## L12 Pt$_{3}$Al
DFT (PBEsol) results
atomic volume: 14.5 Å³ per atom

## BST50 (R3m), -1% (0001) biaxial strain
DFT (PBE) results
atomic volume: 12.7 Å³ per atom

## intermetallic TaRuIrCo (Pmmm), -1% (100) biaxial strain
PET-OMat-S (machine-learned potential) results
atomic volume: 13.9 Å³ per atom

## CaSc2Si2O8 (P-3c1)
DFT (PBE) results
atomic volume: 14.9 Å³ per atom

## intermetallic FeCoNi$_{2}$ (R$\bar{3}$m)
DFT (PBEsol) results
atomic volume: 10.6 Å³ per atom

## tantalum niobium oxide (TaNbO$_{5}$) (Cm)
MACE-MPA-0 (machine-learned potential) results
atomic volume: 14.5 Å³ per atom

## intermetallic NiCu$_{2}$Al$_{3}$ (Fmm2)
r2SCAN meta-GGA results
atomic volume: 13.4 Å³ per atom

## lithium bismuth hydride (Li$_{2}$BiH$_{5}$) (I4/m)
DFT-LDA results
remark: doubtful: the cell's symmetry or starting geometry may have kept it from a lower structure
atomic volume: 13.4 Å³ per atom

## indium bismuth bromide (In$_{2}$BiBr) (Imm2)
DFT (PBEsol) results
atomic volume: 30.1 Å³ per atom

## lithium bismuthate (R$\bar{3}$c), -1% (0001) biaxial strain
DFT (PBE) results
atomic volume: 12.3 Å³ per atom

## cobalt monogermanide (R$\bar{3}$m), -0.5% (11$\bar{2}$0) biaxial strain
DFT (PBEsol) results
atomic volume: 12.3 Å³ per atom

## Sr2MgWO6 (Fm-3m)
PET-OMat-S (machine-learned potential) results
atomic volume: 12.9 Å³ per atom

## Be2Zn2S3Se (P3m1)
SCAN results
atomic volume: 17.7 Å³ per atom

## Zn$_{2}$SeS (P3m1), ε_[11$\bar{2}$0] = -1%, uniaxial
Stillinger-Weber (force field) results
atomic volume: 21.2 Å³ per atom

## scandium indium nitride (ScInN$_{2}$) (P4/mmm), ε_[001] = +2%, uniaxial
r2SCAN meta-GGA results
atomic volume: 12.2 Å³ per atom

## TlVCGe (R3m)
DFT (PBEsol) results
atomic volume: 19.6 Å³ per atom

## cubic niobium nitride
DFT-LDA results
atomic volume: 10.4 Å³ per atom
experimental value: volume 10.50 Å³/atom (diffraction)

## copper(I) chloride (I4$_{1}$/amd), ε_[100] = +0.8%, uniaxial
DFT (PBE) results
atomic volume: 23.5 Å³ per atom
experimental value: unstrained CuCl (P63mc): volume 21.25 Å³/atom (diffraction)

## Zn$_{3}$S$_{2}$Se (Imm2)
PET-OMat-S (machine-learned potential) results
atomic volume: 21.3 Å³ per atom

## NiAl3 (R-3m)
PET-OMat-S (machine-learned potential) results
atomic volume: 14.5 Å³ per atom

## auric oxide (Fdd2)
AM05 results
atomic volume: 13.1 Å³ per atom
experimental value: volume 12.95 Å³/atom (diffraction)

## lanthanum boride (LaB$_{2}$) (P6/mmm), +1.5% (11$\bar{2}$0) biaxial strain
PET-MAD-S 1.6 (machine-learned potential) results
atomic volume: 14.0 Å³ per atom

## cesium lead zinc bromide (Cs$_{2}$PbZnBr$_{6}$) (Pmm2), 1 GPa
BLYP+D3 results
atomic volume: 37.1 Å³ per atom

## Nb2VRe (P2/m)
DFT (PBEsol) results
atomic volume: 15.5 Å³ per atom

## AlB3N4 (Pmm2)
SevenNet-0+D3(BJ) (machine-learned potential) results
remark: doubtful: it relaxed to a cell whose proportions differ from the given one's by over 8%
atomic volume: 9.2 Å³ per atom

## cubic germanium selenide
DFT (PBEsol) results
atomic volume: 21.4 Å³ per atom
experimental value: GeSe (Pnma): volume 22.57 Å³/atom (diffraction)

## tetragonal LaOBiS$_{2}$
r2SCAN+rVV10 results
atomic volume: 22.7 Å³ per atom

## rhombohedral BaTiO3 (R3m), -2.4% biaxial strain in the (0001) plane
DFT (PBE) results
atomic volume: 12.8 Å³ per atom
experimental value: unstrained BaTiO3 (R3m): volume 12.84 Å³/atom (diffraction)

## ZrGeSi$_{2}$O$_{8}$ (P3), 8 GPa
rigid-ion Morse (force field) results
atomic volume: 16.9 Å³ per atom

## neodymium vanadium oxide (NdVO$_{3}$) (Pm$\bar{3}$m)
TPSS results
remark: doubtful
atomic volume: 11.5 Å³ per atom
experimental value: volume 11.77 Å³/atom (diffraction)

## Ga$_{3}$NPAs (Imm2)
PET-OMAD-S (machine-learned potential) results
atomic volume: 17.6 Å³ per atom

## lithium vanadium oxide (Li$_{4}$V$_{5}$O$_{12}$) (P$\bar{3}$)
PBE+U results
atomic volume: 10.1 Å³ per atom